r²SCAN gives an O atom (bonded to 4 In; 3.50 Å from the defect) at an O vacancy (charge 0; the missing O was bonded to 2 In and 1 Ga; nearest metals Ga at 1.6 Å, In at 2.2 Å, In at 2.6 Å, Ga at 3.0 Å and In at 3.6 Å) in amorphous In-Ga-O with In:Ga = 3:1 (remark: not checked against measurements; a learned potential made the glass; with the core hole its sign may differ) an initial-state O 1s binding-energy shift (relative to its element's mean in the defect-free film) of 0.02 eV and an initial-state O 1s binding-energy shift (relative to the same atom without the defect) of -0.22 eV.

ωB97M-V/SMD//B3LYP-D4 predicts that the intermediate in the aqueous oxidation of the Si-Ge bond of SiH2(GeH3)-GeH3 (a cluster model of SiGe) by HO2⁻ (3 further explicit waters, etchant at 1 mol/L, multistep oxidation; at this point: adduct) has a Si-Ge Wiberg bond order (bond to the leaving group) of 0.91, an intrinsic atomic orbital charge on the central Si of 0.61 e, an intrinsic atomic orbital charge on the leaving Ge of 0.15 e and a Si-O Wiberg bond order (new bond) of 0.42.

DFT-LDA predicts that B1 beryllium oxide (remark: this method missed its lab check; the rock-salt cell is probably only metastable) has a computed band gap of 8.47 eV. Experiment gives BeO (wurtzite, P63mc) a band gap of 10.6 eV.

scalar-relativistic Hartree-Fock gives a pair of neutral Y and Rh atoms in vacuum (lowest state identified, atoms colliding head-on, vs. initial relative kinetic energy) (remark: not checked against measurements) a distance of closest approach (at 1000 eV) of 0.672 Å and a distance of closest approach (at 3000 eV) of 0.4754 Å.

rev-vdW-DF2 predicts that S_Co in CoSi₂(111) (Si-terminated, site depth 3.8 Å) has a height of S above the clean surface's top atoms of -3.58 Å, a displacement of S from the lattice site of 0.20 Å, a distance from S to the nearest Si of 2.51 Å, a Bader charge of S of -1.22 e and a largest displacement of a host atom of 0.54 Å.

RPBE//rev-vdW-DF2 predicts that the dissociation of adsorbed CH₃N(CH₂)NH₂ into adsorbed CH₃N(CH)NH₂ and H on Ni(111) has an activation barrier from the adsorbed reactant of 0.71 eV.

HSE06 on r2SCAN+rVV10 geometries gives Ca-alloyed SrTiO₃ perovskite with 4 Ca on the Sr sublattice per 8 formula units (one quasi-random cell, (110) film at 0% biaxial strain, space group Pm) (remark: not checked against measurements; for one orientation of the dopants) a computed band gap of 3.61 eV.

r2SCAN+rVV10 predicts that Ga/Nb co-substituted Pca2₁ HfO₂ (Ga on 12.5% of cation sites, Nb on 12.5% of cation sites) (zero external stress, single Hf₂₄Ga₄Nb₄O₆₄ SQS cell, concerted ferroelectric switching via tetragonal geometry) (remark: the tetragonal structure is distorted) has a volume per cation site (at the transition state) of 33.02 Å³ and a computed band gap (at the transition state) of 3.55 eV.

HSE06+D3(BJ) predicts that an extra hydrogen atom in an interstitial position near the boundary between HfO₂ (amorphous) and MoS₂ (monolayer) (site in a-HfO₂ at 5.9 Å from interface no. 2, bound to 1 O in the +1 state and to 2 Hf in the -1 state) (remark: one site in one model; one charge is only metastable; not converged with the cell's size; this method missed its lab check) has a transition level above valence band of monolayer MoS2 (+1/-1) of 3.26 eV, a transition level below conduction band of monolayer MoS2 (+1/-1) of -1.14 eV, a transition level above valence band of amorphous HfO2 (+1/-1) of 4.13 eV and a transition level below conduction band of amorphous HfO2 (+1/-1) of 1.43 eV.

rev-vdW-DF2 predicts that Rh(CH₂CHCH₂)(CO)₂ adsorbed on the Rh(211) surface (remark: this method missed its lab check) has an adsorption energy (negative if bound) of -4.30 eV and a formation energy (against Rh(s), CH4(g), H2O(g) and H2(g)) of 3.38 eV.

RPBE//rev-vdW-DF2 predicts that the reaction cyclo[CH2CH2CHCHCH]* → CpH* + H* on Si-terminated TaSi2(10-12) has an activation barrier from the adsorbed reactant of 1.01 eV.

ωB97M-V//r2SCAN+rVV10 with a CCSD(T) cluster correction predicts that the reaction NH2* → NH* + H* (decomposition of an adsorbed fragment; the group's H moves to a surface C atom that is bonded to its site) at two bonded surface atoms (Si-NH2 and bare C) on otherwise H-covered 4H-SiC(112̄0) (1.07 nm² surface cell) (remark: r2SCAN+rVV10 missed its lab check on barriers) has an activation barrier of 2.34 eV and a reverse barrier of 1.96 eV.

optB88-vdW//r2SCAN+rVV10 gives the reaction Ru(EtCp)(dmpd) → C14H19Ru* + H* (by C-H scission; Ru(EtCp)(dmpd) = (2,4-dimethylpentadienyl)(ethylcyclopentadienyl)ruthenium) at a full inhibitor layer of bis(dimethylamino)dimethylsilane (bound by SiMe2(NMe2)2 → SiC6H17N2* + ½ H2; 1.9 per nm²) on clean (0001) facet of Ru (1.57 nm² supercell) (remark: not checked against measurements; the inhibitors move aside, over an unknown barrier) a reaction energy (from the separated reactants to the adsorbed products) of -0.42 eV.

rev-vdW-DF2 predicts that Ag substituting for one Si atom in the outermost atomic layer of Si-terminated IrSi(011) (lattice parameters b < a < c) (remark: this method missed its lab check on pure metals) has a substitution energy (Ag taken from solid Ag, Si returned to solid Si) of 1.89 eV.

r2SCAN with HSE06 band edges predicts that a La-on-Hf substitution (La_Hf) in monoclinic hafnium oxide (P2₁/c) (optimal growth conditions for doping, La at -8.08 eV and Hf at -9.21 eV on a chemical-potential scale where the pure elements are 0) (remark: not checked against measurements) has a formation energy with Fermi level at valence band top (charge +1) of 2.59 eV, a formation energy with Fermi level at valence band top (charge -1) of 4.06 eV and a formation energy with Fermi level in mid gap of 1.22 eV.

r2SCAN with HSE06 band edges gives Au in an interstitial position (Auᵢ) in diamond (carbon) (under the most favourable growth conditions for the dopant, Δμ_Au = 0 eV relative to the elemental phase) (remark: a lower state may be missing; not converged with the cell's size; not checked against measurements) a formation energy with Fermi level at valence band top (charge 0) of 24.27 eV.